At the DFT (LDA) level, MnCuZn6 intermetallic (P4/mmm) shows a DOS near E_F (about ±0.2 eV) of 0.353 states/eV per atom, a spin polarization near the Fermi level of -23.69 % and a maximum spin magnetic moment on a single atom of 2.831 μ_B.

At the AM05 level, CuAl (P42/mmc) (on the lattice of AgAl) shows a DOS near E_F (about ±0.2 eV) of 0.316 states/eV per atom.

At the r²SCAN+rVV10 level, CuAl2-type Fe2B shows a DOS near E_F (about ±0.2 eV) of 0.468 states/eV per atom, a spin polarization near the Fermi level of -51.49 % and a maximum spin magnetic moment on a single atom of 2.483 μ_B. Measurements on it find an ordered moment of 1.9 μB (tetragonal CuAl2-type, for Fe).

According to DFT-PBEsol, LaPdSn (P-62m) (+3% uniaxial strain along [11-20]) has a DOS near E_F (about ±0.2 eV) of 0.283 states/eV per atom, an elastic strain energy of 6.050 meV/atom and an applied uniaxial stress (σ > 0 for tension) of 2.793 GPa.

According to rev-vdW-DF2, In5N4P (R3m) ([0001] axis strained uniaxially by -2.25%) has a DOS near E_F (about ±0.2 eV) of 0.068 states/eV per atom.

At the DFT-r2SCAN level, K2CrO2 (potassium chromium oxide) (P-3m1) shows a DOS near E_F (about ±0.2 eV) of 0.155 states/eV per atom, a spin polarization near the Fermi level of 0.87 % and a maximum spin magnetic moment on a single atom of 2.679 μ_B.

According to LDA (VWN), 1T-ZrTe2 (P-3m1) ([11-20] axis strained uniaxially by +3%) has a DOS near E_F (about ±0.2 eV) of 0.307 states/eV per atom and an average v_F of 4.088 10⁵ m/s.

According to DFT-r2SCAN, CoSi (cobalt silicide) (Immm) (shear strain of +3.38% between the [010] and [001] directions) has a DOS near E_F (about ±0.2 eV) of 0.514 states/eV per atom, an average v_F of 3.114 10⁵ m/s, an elastic strain energy of 5.863 meV/atom and a τ_shear of 4.835 GPa.